Calculated properties

When GeSi5C2 (Amm2) is calculated with TPSS, the mean atomic volume is 15.2 Å³/atom.
When Ga₂ScAsS₃ (Cm) is calculated with SevenNet-0 (machine-learned potential), the mean atomic volume is 25.0 Å³/atom.
We ran PBEsol on LaAgAs (P-6m2) and found that its mean atomic volume is 23.1 Å³/atom.
We ran PBEsol on TiFe₄S₄ (I4/m) and found that its mean atomic volume is 12.9 Å³/atom.
When CaF2-type platinum dialuminide is calculated with rev-vdW-DF2, the mean atomic volume is 17.4 Å³/atom. Experiment gives it a volume of 17.20 Å³/atom (diffraction).
When VRhPtZn (I-4m2) is calculated with SevenNet-0 (machine-learned potential), the mean atomic volume is 14.2 Å³/atom.
We ran LDA on Ni2In3 (P-3m1) and found that its mean atomic volume is 16.8 Å³/atom. In the lab, it shows a volume of 17.65 Å³/atom (diffraction).
When Pt₃Ni₂Ag (P4/mmm) is calculated with PBEsol, the mean atomic volume is 13.8 Å³/atom.
We ran r2SCAN on TaW₂Mo (Immm) and found that its mean atomic volume is 16.3 Å³/atom.
When Rb2Sc2F4Br3Cl (I4mm) is calculated with BEEF-vdW, the mean atomic volume is 26.2 Å³/atom.
When NbMoAs2 (Imm2) is calculated with PBEsol, the mean atomic volume is 16.5 Å³/atom.
We ran PET-OMat-S (machine-learned potential) on Fe₅S₄ (I4/m) (remark: doubtful: it relaxed to a cell whose proportions differ from the given one's by over 8%) and found that its mean atomic volume is 13.1 Å³/atom.